DFT results

Within DFT-r2SCAN, an indium-on-germanium substitution in Sr2GeO4 (strontium orthogermanate) (P21/c, No. 14) (1 out of 4) (remark: doubtful) is found to have a calculated max. energy gap near E_F of 2.534 eV.
Pb2NaKBr6 (R3, No. 146) was studied in DFT-PBEsol, where its calculated max. energy gap near E_F equals 2.611 eV and its calculated energy separation between the highest filled and lowest empty states equals 2.611 eV.
Within HSEsol, a gold-on-zinc substitution in ZnLa2BaO5 (I4/mcm, No. 140) (1 out of 4) is found to have a calculated max. energy gap near E_F of 2.679 eV, a calculated energy separation between the highest filled and lowest empty states of 1.373 eV, a net spin magnetization integrated over the cell of 1 μB and a maximum atom-resolved spin moment of 0.358 μB. As measured, ZnLa2BaO5 (I4/mcm) has an optical gap of 4.7 eV (roughly, from a Tauc plot for an indirect gap, at an unstated temperature, by diffuse reflectance, on a powder).
MnRb2Se2 (Ibam, No. 72) was studied in DFT-HSE06 (remark: not the ground state), where its calculated max. energy gap near E_F equals 2.508 eV, its calculated energy separation between the highest filled and lowest empty states equals 2.508 eV and its maximum atom-resolved spin moment equals 4.543 μB.
Within TM, AlGa3InN5 (Imm2, No. 44) is found to have a calculated max. energy gap near E_F of 1.303 eV and a calculated energy separation between the highest filled and lowest empty states of 1.303 eV.
Within DFT-HSE06, Ni2Pt3Ti5Ge5 (C2, No. 5) is found to have a calculated max. energy gap near E_F of 1.013 eV and a calculated energy separation between the highest filled and lowest empty states of 1.013 eV.
Within HISS, a phosphorus-on-oxygen substitution (site 1 of 3) in ZnSr2O3 (Pnma, No. 62) (1 out of 24) is found to have a calculated max. energy gap near E_F of 1.953 eV, a calculated energy separation between the highest filled and lowest empty states of 1.891 eV, a net spin magnetization integrated over the cell of 1 μB and a maximum atom-resolved spin moment of 0.421 μB.
Within DFT-HSE06, K2RbP (Fm-3m, No. 225) is found to have a calculated max. energy gap near E_F of 1.642 eV and a calculated energy separation between the highest filled and lowest empty states of 1.642 eV.
Within DFT-HSE06, a hydrogen-on-oxygen substitution in WRb3O3F3 (R3, No. 146) (1 out of 9) is found to have a calculated max. energy gap near E_F of 3.638 eV, a calculated energy separation between the highest filled and lowest empty states of 2.519 eV and a net spin magnetization integrated over the cell of 1 μB.
Within DFT-HSE06, an oxygen-on-chlorine substitution in KCl (potassium chloride) (doped with 25% oxygen) (remark: doubtful: the run may have ended in a false, metastable or unconverged electronic or spin state) is found to have a calculated max. energy gap near E_F of 2.383 eV and a calculated energy separation between the highest filled and lowest empty states of 2.383 eV. Measurements on undoped KCl (Fm-3m) find a band gap of 8.7 eV.
Within DSH, a gallium-on-boron substitution in h-boron nitride (doped with 3.12% gallium) is found to have a calculated max. energy gap near E_F of 6.301 eV and a calculated energy separation between the highest filled and lowest empty states of 6.301 eV. In the lab, undoped BN (hexagonal, P63/mmc) shows a band gap of 6.4 eV (approximate).
Within DFT-PBEsol, a neutral scandium monovacancy in Bi3ScO6 (P21/c, No. 14) (40-atom supercell) is found to have a calculated max. energy gap near E_F of 1.107 eV and a calculated energy separation between the highest filled and lowest empty states of 0.052 eV.
Ga4In4Se7Te (P1, No. 1) was studied in r2SCAN+D4, where its calculated max. energy gap near E_F equals 0.859 eV and its calculated energy separation between the highest filled and lowest empty states equals 0.859 eV.
A neutral Ga vacancy (next to 1 As and 3 P) in In2GaP2As (Pm) (24-atom cell) was studied in DFT-PBEsol, where its calculated max. energy gap near E_F equals 0.373 eV and its calculated energy separation between the highest filled and lowest empty states equals 0.000 eV.
Within HSE06+D3(BJ), Zr2Hf3S9Se (P3m1, No. 156) is found to have a calculated max. energy gap near E_F of 1.156 eV and a calculated energy separation between the highest filled and lowest empty states of 1.156 eV.
Within r2SCAN+D4, a neutral Cd-on-Mg antisite (site 1 of 3) in Mg6CdZnS8 (P4/mmm) (32-atom cell) is found to have a calculated max. energy gap near E_F of 0.730 eV and a calculated energy separation between the highest filled and lowest empty states of 0.730 eV.
Within r2SCAN0, an aluminum-on-cadmium substitution in CdRb2SbH (P21/m, No. 11) (1 out of 6) is found to have a calculated max. energy gap near E_F of 1.957 eV, a calculated energy separation between the highest filled and lowest empty states of 1.957 eV, a net spin magnetization integrated over the cell of 1 μB and a maximum atom-resolved spin moment of 0.048 μB.
cubic calcium metasilicate perovskite was studied in DFT-HSE06, where its calculated max. energy gap near E_F equals 5.846 eV and its calculated energy separation between the highest filled and lowest empty states equals 5.846 eV.
Neutral germanium on the magnesium site in Y2MgGeO6 (R-3, No. 148) (40-atom supercell) was studied in DFT-HSE06, where its calculated max. energy gap near E_F equals 3.777 eV and its calculated energy separation between the highest filled and lowest empty states equals 3.777 eV.
Within AM05, P substituting for O (site 4 of 4) in CsBiNb2O7 (Pmc21) (1 in 28) (remark: doubtful) is found to have a calculated max. energy gap near E_F of 0.835 eV.
matlockite-type BaFI was studied in DFT-PBEsol, where its calculated max. energy gap near E_F equals 3.782 eV and its calculated energy separation between the highest filled and lowest empty states equals 3.782 eV.
AlSBr (C2/m, No. 12) was studied in HSE06+D3(BJ), where its calculated max. energy gap near E_F equals 4.307 eV and its calculated energy separation between the highest filled and lowest empty states equals 4.307 eV.
A manganese-on-cobalt substitution in TaCoSr2O6 (Fm-3m, No. 225) (1 out of 4) was studied in DFT-HSE06 (remark: doubtful), where its calculated max. energy gap near E_F equals 2.271 eV.
Within DFT-HSE06, a magnesium-on-lithium substitution (10-fold site) in Li4OBr2 (I4/mmm, No. 139) (1 out of 36) is found to have a calculated max. energy gap near E_F of 4.816 eV, a calculated energy separation between the highest filled and lowest empty states of 0.405 eV, a net spin magnetization integrated over the cell of 1 μB and a maximum atom-resolved spin moment of 0.075 μB.